Computed values

Formula & Space group & Case & Method & Remark & Result & observed \\
\hline
hexagonal boron nitride & P-6m2, hexagonal & nanosheet, 4-layer & rev-vdW-DF2 & - & mean electron mass 0.53 m_e & - \\
Al2In2PAs3 & Pmm2 & - & DFT (PBE) & - & transverse speed of sound in a polycrystal 2.757 km/s; elastic Debye temperature 310.0 K & - \\
CdSnO3 & C2/m & (100) surface, 11.6 Å film & DFT (PBE) & - & ionization energy 6.89 eV & - \\
tetragonal CoCu$_{2}$ (001) & I4/mmm, tetragonal & 11.0 Å thick film & DFT-LDA & - & work function 4.96 eV & - \\
β1-trinickel silicide & - & - & DFT (PBEsol) & - & lattice constant a 3.461 Å; density 8.178 g/cm³; mean distance to the nearest neighbour 2.447 Å; shortest distance between two atoms 2.447 Å & a = 3.507 Å (Cu3Au type), density = 7.91 g/cm³ (X-ray) \\
Sr2CuO3 & Immm & (001) surface, 19.1 Å film & DFT (PBEsol) & - & work function 2.26 eV & - \\
NiZnSn2 & - & (10-10) film, about 7 Å thick, with Al for the outermost Sn & vdW-DF-C09 & doubtful & density of states within about 0.2 eV of the Fermi level 0.464 states/eV per atom & - \\
Ni3AgZn4 & Cmmm & (010) surface, 18.0 Å film & DFT (PBE) & doubtful: it includes the strain energy of another functional's geometry & surface energy 1.63 J/m2 & - \\
rhombohedral ordered Mg$_{0.2}$Zn$_{0.8}$Te (11-20) & R3m, rhombohedral & 4.3 Å thick film & r2SCAN meta-GGA & - & surface energy 0.27 J/m2 & - \\
orthorhombic ordered Sn$_{0.25}$Si$_{0.75}$ & Fmm2, orthorhombic & - & MACE-MPA-0 (machine-learned potential) & - & bulk modulus 59 GPa & - \\
trigonal SiH & P-3m1, trigonal & nanosheet, 1 monolayer & DFT-LDA & - & ionization energy 5.24 eV & - \\
monoclinic ordered Zr$_{0.5}$Ti$_{0.5}$O$_{2}$ (010) & P2$_{1}$/m, monoclinic & 3.6 Å thick film & DFT (PBEsol) & - & surface energy 0.55 J/m2 & - \\
hexagonal TiNbAlC & P-6m2, hexagonal & - & DFT (PBE) & - & energy of formation -0.69 eV/atom & - \\
triclinic Ga$_{4}$AlAs$_{4}$Sb & P1, triclinic & - & HSE06@PBE & - & calculated widest gap near the Fermi level 1.141 eV; calculated gap between filled and empty levels 1.141 eV & - \\
orthorhombic zirconium germanate (010) & Cmmm, orthorhombic & 16.9 Å thick film & DFT (PBE) & - & surface energy 0.99 J/m2 & - \\
rubidium bromide & - & (001) slab, t ≈ 10 Å, outermost Rb atoms replaced with K & HSE06 hybrid DFT & - & electron affinity 1.49 eV & - \\
orthorhombic SrCaNbTiO$_{6}$ & Pmmm, orthorhombic & - & DFT (PBE) & - & density of states within about 0.4 eV of the Fermi level 0.212 states/eV per atom & - \\
MgZnSi2O6 & R3 & - & DFT (PBE) & - & density 4.343 g/cm³; mean distance to the nearest neighbour 1.838 Å; lattice constant a 4.805 Å; lattice constant c 13.87 Å; mean distance from Si to its 6 nearest neighbours 1.819 Å & - \\
monoclinic GaAl$_{5}$As$_{6}$ (100) & C2/m, monoclinic & 20.0 Å thick film & DFT (PBE) & - & mean distance to the nearest neighbour 2.606 Å; distance between the film's outermost nuclei 18.70 Å; shortest distance between two atoms 2.510 Å & - \\
tetragonal Rb$_{3}$NbO$_{8}$ & I-42m, tetragonal & O-site F (site 1 of 2), 1 of 16 replaced & r2SCAN meta-GGA & - & calculated widest gap near the Fermi level 2.464 eV; calculated gap between filled and empty levels 0.883 eV & - \\
rhombohedral GaBSb$_{2}$ & R3m, rhombohedral & - & DFT (PBE) & - & density of states within about 0.2 eV of the Fermi level 0.056 states/eV per atom & - \\
monoclinic Ti$_{4}$TaSiGe$_{6}$ & P2, monoclinic & - & DFT (PBE) & - & density of states within about 0.4 eV of the Fermi level 0.496 states/eV per atom & - \\
monoclinic ScGaTa$_{2}$O$_{8}$ & Cm, monoclinic & - & DFT (PBE) & doubtful & hole mass (harmonic mean over directions) 1.622 m_e & - \\
hcp strontium (10-10) & - & 14.5 Å thick film & r2SCAN meta-GGA & - & work function 2.55 eV & Sr (Fm-3m): work function = 2.59 eV (experimental value quoted from Michaelson's 1977 compilation) \\